At the DFT (PBEsol) level, Sn3SiGe2O12 (space group P2) shows a m_e* of 0.46 m_e.
According to MACE-MPA-0 (machine-learned potential), Ni2Fe5 (100) (space group C2/m) (thickness t = 12.2 Å) has a surface energy σ of 2.28 J/m^2.
As measured, FeAl2 (P-1) has a formation enthalpy of -81.46 kJ/mol, or -0.2814 eV/atom (298 K). At the MACE-MPA-0 (machine-learned potential) level, MoSi2-type FeAl2 (space group I4/mmm) shows a formation energy per atom of -0.35 eV per atom.
At the optB88-vdW level, SnZr2HfO8 (space group P-1) shows a directional harmonic mean hole mass ⟨1/m_h*⟩⁻¹ of 1.869 m_e.
At the DFT (PBE) level, rutile vanadium dioxide shows a D(E) averaged from about 0.2 eV below to about 0.2 eV above E_F of 0.502 states/eV per atom, an electron spin polarization in an energy window around E_F of 99.57 % and a maximum site-projected spin moment of 0.852 Bohr magnetons.
At the HSE06 hybrid DFT level, In2Ga2AlSb5 (space group R3m) shows a computed bandgap of 0.26 eV.
According to DFT (PBEsol), Co replacing Pt (site 3 of 4) in ordered PtGe0.25Si0.75 (space group Pm) (1-in-16 replacement) has a D(E) averaged from about 0.4 eV below to about 0.4 eV above E_F of 0.264 states/eV per atom.
Experimentally, undoped SiO2 (quartz, P3121) has a band gap of 9.0 eV (approximate). According to HSE06 hybrid DFT, Ga replacing Si in low quartz (silica) (1-in-9 replacement) has a computed width of the largest electronic gap close to E_F of 6.306 eV, a computed electronic gap between occupied and empty levels of 0.246 eV, a total magnetization of the cell of 1 Bohr magnetons and a maximum site-projected spin moment of 0.285 Bohr magnetons.
According to GLLB-SC, the (010) surface of BiSc2N3 (space group Immm) (9.6 Å film) has a computed bandgap of 2.91 eV.
According to r2SCAN meta-GGA, the (111) facet of YB6 (yttrium hexaboride) (space group Pm-3m) (thickness t = 9.5 Å) (remark: doubtful: it includes the strain energy of another functional's geometry) has a surface energy σ of 1.37 J/m^2.
According to DFT (PBEsol), TiCaO2Te (space group P3m1) has a D(E) averaged from about 0.2 eV below to about 0.2 eV above E_F of 0.262 states/eV per atom.
According to DFT (PBE), ordered Sc0.5Ga0.5N (11-20) (space group R-3m) (thickness t = 4.6 Å) has a valence band maximum below the vacuum level of 3.79 eV.
At the DFT (PBEsol) level, the (11-20) surface of Ge3C (space group R3m) (7.2 Å film) shows an average nearest-neighbor distance ⟨d_NN⟩ of 2.089 Å, a slab thickness between the outermost nuclei of 6.849 Å and a shortest interatomic distance of 1.927 Å.
According to DFT (PBE), Au substituting for Ag in Mg2PdAg (space group Cmmm) (under +1.2% of biaxial strain in the (110) plane, 1 in 8) has a D(E) averaged from about 0.4 eV below to about 0.4 eV above E_F of 0.350 states/eV per atom.
At the DFT (PBEsol) level, wurtzite magnesium telluride (11-20) (thickness t = 16.0 Å) shows an average nearest-neighbor distance ⟨d_NN⟩ of 2.758 Å, a slab thickness between the outermost nuclei of 14.07 Å and a shortest interatomic distance of 2.713 Å.
According to DFT-LDA, a neutral In monovacancy in AlInO3 (space group P63/mmc) (periodic cell with 30 atoms) has a total magnetization of the cell of 3 Bohr magnetons and a maximum site-projected spin moment of 0.283 Bohr magnetons.
At the MS2 level, the (10-10) surface of HfN (space group P63/mmc) (10.9 Å film) shows a D(E) averaged from about 0.2 eV below to about 0.2 eV above E_F of 0.376 states/eV per atom.
At the revPBE level, the (11-20) surface of Ag3In (space group P-6m2) (4.6 Å film) shows an E_vac − E_F of 3.96 eV.
According to PET-OMat-S (machine-learned potential), CuNi3Pt2 (space group P2/m) has a lowest Γ-point phonon frequency excluding acoustic modes (imaginary reported as negative) of 70.79 cm⁻¹.
According to DFT (PBE), Bi replacing Ge in Si2CGe (space group P3m1) (1-in-9 replacement) has an a-axis lattice constant of 3.484 Å, a lattice parameter c of 6.012 Å, an average nearest-neighbor distance at the 4-coordinate dopant site of 2.573 Å and a relative variation of the volume per atom of 2.304 %.
When bulk Si3N4 (amorphous) is measured, the band gap is 5.0 eV (298 K). According to LAK, the (0001) surface of β-Si3N4 (space group P63/m) (7.2 Å film) has a computed bandgap of 2.48 eV.
At the SCAN level, Te replacing P in HfCu2P2 (space group P-3m1) (1-in-12 replacement) (remark: doubtful: it includes the strain energy of another functional's geometry) shows a substitution energy E_sub of 1.47 eV.
When InBO3 (R-3c) is measured, the band gap is 5.4 eV (powder). At the DFT (PBEsol) level, calcite-type indium borate shows a computed width of the largest electronic gap close to E_F of 2.861 eV and a computed electronic gap between occupied and empty levels of 2.861 eV.
At the DFT (PBEsol) level, As replacing Te (next to 3 Bi and 3 Sb) in a sheet of GeBiSbTe4 (dopant: As, 25%) (remark: doubtful) shows a total magnetization of the cell of 0.000 Bohr magnetons and a maximum site-projected spin moment of 0.000 Bohr magnetons.
According to DFT (PBE), L10 ZnNi (110) (thickness t = 3.8 Å) has a D(E) averaged from about 0.2 eV below to about 0.2 eV above E_F of 0.557 states/eV per atom.
At the DFT (PBE) level, NiLaSi (110) (space group I41md) (thickness t = 4.4 Å) shows an average nearest-neighbor distance ⟨d_NN⟩ of 2.420 Å, a slab thickness between the outermost nuclei of 3.108 Å and a shortest interatomic distance of 2.241 Å.
According to PBE0@PBE, ordered Mg0.5Zn0.5S0.5Se0.5 (11-20) (space group P3m1) (thickness t = 6.0 Å) has a computed min. direct gap of 4.394 eV.
At the PBE+D3(BJ) level, K replacing Sr in cotunnite-type strontium hydride (1-in-8 replacement) (remark: doubtful) shows a total magnetization of the cell of 0.114 Bohr magnetons and a maximum site-projected spin moment of 0.004 Bohr magnetons.
According to DFT (PBEsol), Nb3Co3Ge2Si (space group P-62m) has an electron spin polarization in an energy window around E_F of -2.25 % and a maximum site-projected spin moment of 0.414 Bohr magnetons.
At the r2SCAN meta-GGA level, RhLaGe3 (100) (space group I4mm) (thickness t = 4.4 Å) shows an E_vac − E_F of 4.25 eV.
At the DFT (PBE) level, Mo4Ti (110) (space group I4/m) (thickness t = 10.0 Å) shows an E_vac − E_F of 3.88 eV.
At the DFT (PBEsol) level, Cu3TaSe4 (copper tantalum selenide) (space group P-43m) shows a V/N of 22.0 Å³/atom.